DFT results

Q: What does PBE give for orthorhombic NiCoSi2 (No. 31) (-2% biaxial strain parallel to (100))?
A: The longest Co bond length in the first coordination shell is 2.741 Å and the out-of-plane strain ε⊥ for the (100) orientation is 3.647 %.

Q: What does SCAN give for cubic ZrO2 (No. 225) (at the lattice parameters of CeO2)?
A: The calculated E_gap is 3.3 eV.
In the lab, unstrained ZrO2 (cubic, Fm-3m) shows a band gap of 5.7 eV.

Q: What does HSE03 give for half-Heusler NiTbSb?
A: The largest on-site spin moment is 6.033 Bohr magnetons.

Q: What does vdW-DF-cx give for tetragonal SnZnO2 (No. 99) (remark: without LO-TO splitting)?
A: The highest-frequency Γ mode without LO–TO splitting is 516 cm⁻¹.

Task: estimate the r²SCAN+D3(BJ) result for tetragonal AuBr (No. 138) (-1.2% biaxial strain parallel to (001)).
Answer: atomic volume 27 Å³ per atom
When unstrained AuBr (P42/ncm) is measured, the volume is 28.02 Å³/atom (diffraction).

Q: What does TPSS give for monoclinic V2NbTaO10 (No. 6)?
A: The direction-averaged hole mass mh (harmonic mean) is 2.047 m0.

Task: estimate the PBE result for hexagonal Mn2TmSi (No. 194).
Answer: E_f -0.3 eV/atom

Task: estimate the MACE-MPA-0 (machine-learned potential) result for tetragonal Zn2CuAg (No. 123) (uniaxial strain ε = +1.5% along [110]).
Answer: energy relative to the unstrained structure 0.480 meV atom⁻¹ and uniaxial stress (+ tensile, − compressive) 0.737 GPa

Q: What does LDA give for trigonal Ga2BiN3 (No. 156) (remark: doubtful: the gap is so narrow that the bands may be crossed or inverted)?
A: The calculated lowest direct band-gap energy E_dir is 0.153 eV.

Task: estimate the PBEsol result for wurtzite LiF (P63mc) (+1% biaxial strain in the (0001) plane).
Answer: lowest optical phonon frequency at Γ (imaginary shown as negative) 153.3 cm⁻¹, direction-averaged optical dielectric constant 1.904, static refractive index n(0) averaged over directions 1.380 and birefringence n∥ − n⊥ relative to the optic axis 0.006
Experimentally, unstrained LiF (Fm-3m) has an electronic permittivity of 1.91 (squared refractive index extrapolated from visible to infinite wavelength) and a refractive index of 1.3943 (single crystal, at 589 nm).

Task: estimate the RPBE result for a 2D sheet of FeVCl6 (at the lattice parameters of VFeBr6).
Answer: WF 6.4 eV

Q: What does Stillinger-Weber (force field) give for Cd5Hg3Te8 (Pm) (Pm order with 46% unlike pairs)?
A: The atomic volume is 34 Å³ per atom.

Q: What does PBEsol give for monoclinic FeTh2S5 (No. 15) (magnetic moments reversed on every other (001) plane)?
A: The net magnetization is 0.0 μB per atom.

Task: estimate the PBEsol result for TiO2-II (Pbcn) (+0.5% biaxial strain in the (010) plane).
Answer: energy relative to the unstrained structure 0.485 meV atom⁻¹ and half-trace of the in-plane stress tensor (compression negative) 1.813 GPa

Task: estimate the PBE+U result for monoclinic Fe2Ca2O5 (No. 9).
Answer: atomic volume 13 Å³ per atom
Experimentally, Fe2Ca2O5 (Pnma) has a volume of 12.46 Å³/atom (300 K, diffraction).

Task: estimate the r2SCAN result for rock-salt AgBr (No. 225) (at 3 gigapascals).
Answer: melting temperature Tm 728.6 K
Experimentally, AgBr (Fm-3m) at ambient pressure has a melting point of 420 °C.